Crystal; Space group; System; Method; Remark; Result
KSrSiTe3; C2/m; -; PBEsol's harmonic phonons, and in part a learned potential's expansion of a structure that it relaxed and DFT didn't; -; "zero-point shift of the gap -110 meV; shift of the gap at 300 K from the static crystal's -263 meV; change of the gap with temperature near 300 K -0.682 meV/K"
α-MnAs; P63/mmc; (10-11) surface; r2SCAN; -; work function 4.11 eV
AuBaTe3Y; Cmcm; -; HSE06; -; "theoretical least direct gap 1.48 eV; theoretical band gap with spin-orbit coupling 0.97 eV"
Na8Li2H(CH3)(CN2)4; P-1; -; r2SCAN+rVV10; -; bulk modulus 36 GPa
Al2InSb3; C222; -; r2SCAN+rVV10; -; static permittivity that screens a point charge 12.8
orthorhombic O3SnSr; Pnma; ion: Mn2+, site: Sr; a hybrid's calculation of manganese's light (HSE06 ΔSCF on r2SCAN+U's structure, scaled to measurement); -; energy of Mn²⁺'s emission 2.06 eV
CuO3Ta; R-3c; ion: O, by: vacancy, directions: 3; r2SCAN (on a learned potential's structures, which DFT didn't relax again where its forces were small, with any size correction from that potential's own relaxations); here with no correction for the supercell's size; migration barrier for O by vacancies in all three directions 0.90 eV
Ti4C3N; Pm-3m; -; r2SCAN; -; volume 9.9 Å³ per atom
Co4Ta3Zn; Im-3m; -; r2SCAN; -; "density 12.72 g/cm³; cohesive energy 5.66 eV/atom; states at Fermi level 0.507 per eV per atom"
ordered Cd0.125Zn0.875P2; Pc; -; G₀W₀@r2SCAN; -; theoretical band gap by G0W0 2.10 eV
InLi3O3; R-3; -; HSE06; -; theoretical band gap 4.83 eV
Cu2GeMgSe4; I-4; -; HSE06; -; theoretical band gap 1.30 eV
Na2Bi2HfTi2O10; P21/c; -; r2SCAN+rVV10; -; formation energy -2.63 eV per atom
O3W; P21/c; -; r2SCAN+U; -; bulk modulus 104 GPa
F24P8PtRu; R3m; -; G0W0 with spin-orbit coupling; -; theoretical band gap 3.73 eV
Ba4Na2O10; C2/m; -; derived from HSE06, and from the study of self-trapping (r2SCAN, with the carrier's self-interaction removed), with any spin-orbit correction; -; theoretical band gap, with any spin-orbit shift, less the depth of the self-trapped hole's level 1.50 eV
Bi4Cs2SeTi3 (0001); R-3m; -; r2SCAN+rVV10; -; surface energy 0.16 J/m²
calcio-olivine (Ca2O4Si); -; site: Ca1; a calculation of Ce³⁺'s light (r2SCAN+U ΔSCF and a learned potential's force constants); -; width of each of Ce³⁺'s two emission bands at 300 K 302 meV
As4BeGa2Sn; I-42m; -; HSE06; -; theoretical least direct gap 1.57 eV
BaF6Sn; R-3; -; r2SCAN+rVV10; -; net magnetic moment 0.00 μB per atom
Bi2Ga6KRh8 (100); P4/mmm; -; r2SCAN; -; work function 4.21 eV
Be4Li7Mo9N36Si14; Cm; -; r2SCAN+rVV10; -; "density 4.62 g/cm³; energy above competing phases 16 meV/atom; cohesive energy 5.76 eV/atom; states at Fermi level 0.04 per eV per atom"
Pm31YbN31S; P-1; -; HSEsol; "4f moments left out; the magnetic order is undecided"; net magnetic moment 0.02 μB per atom
PZr3 (211); P42/n; -; r2SCAN; -; work function 3.79 eV
Ba(OH)I; Pnma; -; HSE06; -; theoretical band gap 5.27 eV
Hf2Pd4Pt9; P63/mcm; -; r2SCAN; -; "density 17.99 g/cm³; energy above competing phases 47 meV/atom; cohesive energy 5.94 eV/atom; states at Fermi level 0.55 per eV per atom"
K3Al12O4N10; P-42m; -; r2SCAN+rVV10; -; formation energy -1.81 eV per atom
Mn3Rh4Pd2Ga2Ge; P21/m; (001) surface; r2SCAN; -; work function 4.62 eV
B6Ca3Ge2O18Sn; P-1; -; r2SCAN; -; bulk modulus 137 GPa
Al2GeZr (112); I4/mmm; -; r2SCAN; -; surface energy 0.93 J/m²
Ca3SSeTe; P3m1; -; r2SCAN+rVV10; -; net magnetic moment 0.00 μB per atom
CuNZr2 (10-11); P63/mmc; -; r2SCAN; -; work function 3.85 eV